Computed values

compound & space group & case & lab value & method & result \\
\hline
PO$_{2}$Br & Cc & - & - & r²SCAN+rVV10 & formation energy from the elements -1.6 eV per atom \\
BiSeI & P3m1 & - & - & DD-RSH-CAM with spin-orbit coupling & calculated DD-RSH-CAM minimum direct gap minus fundamental gap 0.00 eV \\
NaVMoCl6 & P312 & - & - & r²SCAN+U+rVV10 & atomic volume 25 Å3/atom \\
zinc-blende cadmium selenide & - & - & band gap 1.7 eV (sphalerite, 300 K, direct) & HSE & calculated lowest direct bandgap 1.49 eV \\
SrTi$_{2}$O$_{2}$ & R$\bar{3}$m & - & - & r²SCAN & atomic volume 13 Å3/atom \\
Re$_{2}$Be$_{2}$Si & I4/mmm & - & - & r²SCAN & total magnetic moment per atom 0.0 μB/atom \\
OsSi2P4 & Cmc21 & - & - & r²SCAN & formation energy from the elements -0.4 eV per atom \\
HfIr3B & Pm-3m & - & - & GGA-PBE & atomic volume 14 Å3/atom \\
Cs2MnO3 & I212121 & - & - & r²SCAN+U & formation energy from the elements -1.7 eV per atom \\
VMn$_{2}$As & Fm$\bar{3}$m & - & - & GGA-PBE & bulk modulus B$_{0}$ 238 GPa \\
YZrI$_{6}$ & R32 & - & - & r²SCAN+rVV10 & crystal density 4.85 g/cm^3; formation energy ΔE$_{cp}$ relative to the most competing phases 15 meV atom⁻¹; crystal binding energy relative to isolated atoms 3.73 eV per atom \\
RuP$_{4}$ (ruthenium tetraphosphide) & P4$_{1}$2$_{1}$2 & - & RuP4 (P-1): volume 15.44 Å³/atom (diffraction) & r²SCAN+rVV10 & atomic volume 15 Å3/atom \\
C$_{2}$H$_{2}$NBr$_{2}$ & P$\bar{1}$ & - & - & r²SCAN+D4 & total magnetic moment per atom 0.0 μB/atom \\
B2 PdAl & Pm-3m & no spin & - & GGA-PBE & calculated VBM–CBM gap 0.0 eV \\
Cs2InAlH6 & Fm-3m & - & - & HSE & calculated VBM–CBM gap 1.1 eV \\
Ag$_{3}$Au$_{5}$S$_{4}$ & P$\bar{1}$ & - & - & r²SCAN+rVV10 & crystal density 9.31 g/cm^3; crystal binding energy relative to isolated atoms 3.50 eV per atom \\